Simulation summary

Q: What does r2SCAN+U give for triclinic LiCo(PO4)(OH) (P-1)?
A: The K0 is 118 GPa.

Q: What does DFT (r2SCAN) give for orthorhombic Bi2SiO5 (Cmc2_1)?
A: The K0 is 75 GPa.
In the lab, Bi2SiO5 (monoclinic ferroelectric, Cc) shows a bulk modulus of 69 GPa (300 K, high-pressure synchrotron powder XRD).

Task: estimate the DFT (r2SCAN) result for Hg2ZnO3 (Cmc21).
Answer: K0 109 GPa

Q: What does DFT (r2SCAN) give for tetragonal NaAgGa6 (P4/mmm)?
A: The K0 is 54 GPa.

Task: estimate the DFT (r2SCAN) result for hexagonal Ba7As3 (P6_3mc).
Answer: K0 19 GPa

Q: What does DFT (r2SCAN) give for scheelite-type SmAsO4?
A: The K0 is 155 GPa.

Task: estimate the DFT (r2SCAN) result for orthorhombic Ti2CuAl5 (Pbam).
Answer: K0 123 GPa

Task: estimate the DFT (r2SCAN) result for rhombohedral Ba3Nb2O8 (R-3).
Answer: K0 73 GPa

Task: estimate the DFT (r2SCAN) result for tetragonal Ca2FeO3Cl (P4/nmm).
Answer: K0 66 GPa

Task: estimate the r2SCAN+rVV10 result for orthorhombic NaZn2AlS4 (Pmn2_1).
Answer: K0 64 GPa

Q: What does DFT (r2SCAN) give for hexagonal ZrMn6Ge6 (P6/mmm)?
A: The K0 is 145 GPa.

Q: What does DFT (r2SCAN) give for orthorhombic Sr2AuN (Cmcm)?
A: The K0 is 52 GPa.